| Compound | Symmetry | System | Functional | Remark | Result | lab value |
|---|---|---|---|---|---|---|
| Cu2AlGaO4 | P-3m1 | - | DFT-PBE | - | elastic constant C33 486.0 GPa; elastic constant C44 34.88 GPa; Poisson's ratio (Hill average) 0.312; longitudinal speed of sound in a polycrystal 6.720 km/s; transverse speed of sound in a polycrystal 3.511 km/s; elastic Debye temperature 529.0 K | - |
| Sc2GaBN4 | Pm | constrained to the GaAl2BN4 lattice | DFT-PBE | - | hole mass (harmonic mean over directions) 1.337 m_e | - |
| Mn3NiAs2O9 | C2 | - | PBE+U | - | energy of formation -1.83 eV/atom | - |
| Cu2Pt | P-3m1 | - | DFT-PBEsol | doubtful: it includes the strain energy of another functional's geometry | energy of formation -0.08 eV/atom | - |
| ordered CoNiSn0.5Ge0.5 | P3m1 | - | DFT-PBEsol | - | energy of formation -0.13 eV/atom | - |
| PbSnGe2Si16 | Pm | biaxially strained by +1.5% in the (001) plane | PET-OMat-S (machine-learned potential) | - | energy relative to the unstrained cell 5.143 meV/atom; mean in-plane stress, positive in tension 2.415 GPa | - |
| A-type La2O3 | - | biaxially strained by -1.6% in the (0001) plane | DFT-PBEsol | - | volume 15.8 Å³/atom | unstrained La2O3 (Ia-3): volume 18.62 Å³/atom (diffraction) |
| CsAsBr4 | Cmmm | - | DFT (LDA) | doubtful: it includes the strain energy of another functional's geometry | energy of formation -1.06 eV/atom | - |
| W | Im-3m | - | DFT (LDA) | - | density of states within about 0.2 eV of the Fermi level 0.454 states/eV per atom; mean Fermi velocity 8.520 10⁵ m/s; shear modulus (Hill average) 157.5 GPa; Young's modulus (Hill average) 410.1 GPa; elastic constant C11 580.5 GPa; elastic constant C12 227.6 GPa | shear modulus 151.4 GPa (single crystal), Young's modulus 415 GPa (bcc), C11 512.6 GPa (single crystal, 293 K, ultrasonic), C12 204.95 GPa (bcc) |
| NaCl-type LiI | - | pressure: 2 GPa | DFT-r2SCAN | - | volume 25.3 Å³/atom | LiI (Fm-3m) at ambient pressure: volume 27.00 Å³/atom (diffraction) |
| MoTe2 | - | sheet, +0.8% uniaxial strain in its plane, at right angles to a shortest lattice vector | DFT-r2SCAN | - | ionization energy 5.09 eV | - |
| ordered Hf0.5Zr0.5O2 | Pmmn | pressure: 8 GPa | LDA+U | - | volume 10.4 Å³/atom | - |